Simulation summary

## cubic MgO (space group Fm3̄m), (001) biaxial strain, ε_∥ = -2.4%, ε_⊥ = 0
rigid-ion Morse (force field) results
E(ε) − E(0): 15.20 meV per atom
half-trace of the in-plane stress tensor (compression negative): -11.48 GPa

## orthorhombic CdZn₃S₂Se₂ (space group Cmm2)
GGA-PBE results
hole effective mass (harmonic mean over directions): 0.279 m0

## orthorhombic NaGdGeO₄ (space group Pnma)
PBE+U results
largest atomic spin magnetic moment: 6.840 μ_B

## B2 NiTi
EAM (force field) results
atomic volume: 14.2 Å³/atom
measured: NiTi (P21/m): volume = 13.69 Å³/atom (diffraction)

## rhombohedral PbSb₂O₆ (space group R3)
PBE+D3(BJ) results
atomic volume: 14.7 Å³/atom
measured: PbSb2O6 (P-31m): volume = 14.54 Å³/atom (diffraction)

## orthorhombic Pt₄GeSi₃ (space group Pmn2₁)
revPBE results
average DOS within approximately ±0.4 eV of the Fermi level: 0.258 states/eV per atom

## trigonal In₃GaTe₂Se₂ (space group P3m1), [11̄00] axis strained uniaxially by +1%
LDA results
atomic volume: 29.9 Å³/atom

## tetragonal Pb₂TiSnO₆ (space group P4/mmm)
mBJ results
remark: doubtful
electron effective mass: 0.96 m0

## CsCl-type CsI
GGA-PBEsol results
atomic volume: 45.7 Å³/atom
measured: volume = 47.62 Å³/atom (diffraction)

## rhombohedral MgZnO₂ (space group R3m), at 6 GPa
GGA-PBE results
computed electronic band gap: 1.45 eV
measured: MgZnO2 (alloy, P63mc): band gap = 4.5 eV (film)

## monoclinic In₂AlBN₄ (space group Cm)
PET-MAD-S 1.6 (machine-learned potential) results
atomic volume: 11.5 Å³/atom

## monoclinic HfSnO₄ (space group Cm)
SevenNet-0+D3(BJ) (machine-learned potential) results
atomic volume: 14.5 Å³/atom

## CuNi2I6, sheet
GGA-PBE results
largest atomic spin magnetic moment: 1.173 μ_B

## tetragonal LaSi₆ (space group P4/nbm)
MACE-MPA-0 (machine-learned potential) results
arithmetic mean of the Voigt and Reuss shear moduli: 26.40 GPa
isotropic Young's modulus in the Voigt–Reuss–Hill (VRH) scheme: 72.71 GPa
elastic stiffness constant C11: 139.8 GPa
elastic stiffness constant C12: 80.83 GPa
elastic stiffness constant C13: 74.11 GPa
elastic stiffness constant C33: 148.5 GPa

## CuPt-ordered Ga₂PAs
SevenNet-0+D3(BJ) (machine-learned potential) results
lowest ω_opt(Γ) (< 0 if imaginary): 73.65 1/cm

## hexagonal MnHI (space group P6₃/mmc)
BLYP results
largest atomic spin magnetic moment: 4.313 μ_B

## rhombohedral YAlS₃ (space group R3̄c), at 2.5 GPa
r²SCAN results
enthalpy with the Pm3̄m phase taken as zero: -354.3 meV per atom

## trigonal HfTiTe₄ (space group P3̄m1), [112̄0] axis strained uniaxially by -0.5%
PBE+D3(BJ) results
atomic volume: 26.8 Å³/atom

## BaSrHf2O6 (space group P4/mmm), +1.5% biaxial strain in the (001) plane
GGA-PBEsol results
cell length a: 4.187 Å
length of lattice vector c: 8.196 Å
theoretical density: 7.835 g cm⁻³
average distance from each atom to its closest neighbor: 2.237 Å
minimum distance from O to its nearest neighbors: 2.024 Å
maximum distance from O to its first-shell neighbors: 2.094 Å

## InBiSb₄Se₆Te₃, two-dimensional structure, isotropic in-plane strain of +1.2%
r2SCAN+D4 results
remark: doubtful
electron effective mass: 0.30 m0

## orthorhombic WGa₄ (space group Immm)
GGA-PBEsol results
remark: doubtful
cell length a: 3.934 Å

## hexagonal NaBeAs (space group P6₃/mmc), P63mc symmetry prior to optimization
GGA-PBE results
atomic volume: 19.1 Å³/atom
measured: volume = 18.85 Å³/atom (diffraction)

## Ni2CuSn (space group F-43m)
MACE-MPA-0 (machine-learned potential) results
elastic stiffness constant C11: 127.2 GPa
elastic stiffness constant C12: 154.0 GPa
elastic stiffness constant C44: 87.30 GPa

## B2 MnPd
SevenNet-0 (machine-learned potential) results
atomic volume: 15.3 Å³/atom
measured: volume = 15.63 Å³/atom (diffraction)

## ReMoS₂Se₂, two-dimensional structure, isotropic in-plane strain of +1.5%
GGA-PBE results
remark: doubtful
work function Φ: 4.05 eV

## GeSi2O6 (space group C2), -2% biaxial strain in the (001) plane
PET-MAD-S 1.6 (machine-learned potential) results
E(ε) − E(0): 2.834 meV per atom
half-trace of the in-plane stress tensor (compression negative): -1.787 GPa

## tetragonal Sr₂HfTiO₆ (space group P4/mmm), at 5 GPa
GGA-PBE results
atomic volume: 12.9 Å³/atom

## half-Heusler TiCoSb
GGA-PBEsol results
atomic volume: 16.4 Å³/atom

## cubic Rh (space group Fm3̄m)
optB88-vdW results
density of states at the Fermi level: 1.351 states/eV per atom
⟨v_F⟩: 5.976 10⁵ m/s
arithmetic mean of the Voigt and Reuss shear moduli: 151.6 GPa
isotropic Young's modulus in the Voigt–Reuss–Hill (VRH) scheme: 380.8 GPa
elastic stiffness constant C11: 414.3 GPa
elastic stiffness constant C12: 183.4 GPa
measured: shear modulus = 154.2 GPa (single crystal, Voigt average of elastic constants measured at room temperature), Young's modulus = 379 GPa (fcc, 293 K), C11 = 412.6 GPa (single crystal, 300 K), C12 = 193.5 GPa (single crystal, 300 K)

## orthorhombic WMo₃C₄ (space group Pmm2), +1.6% equibiaxial strain in (001)
rSCAN results
average DOS within approximately ±0.2 eV of the Fermi level: 0.188 states/eV per atom

## monoclinic WPtS₂Se₂ (space group C2/m)
rev-vdW-DF2 results
atomic volume: 20.9 Å³/atom

## orthorhombic TiMoRu₂Si₂ (space group Pmc2₁)
SevenNet-0 (machine-learned potential) results
arithmetic mean of the Voigt and Reuss shear moduli: 31.31 GPa
isotropic Young's modulus in the Voigt–Reuss–Hill (VRH) scheme: 89.22 GPa
Poisson's ratio (Hill): 0.425
polycrystalline longitudinal sound velocity: 5.551 km s⁻¹
shear sound speed (polycrystalline): 2.009 km s⁻¹
θ_D from the mean sound velocity: 279.6 K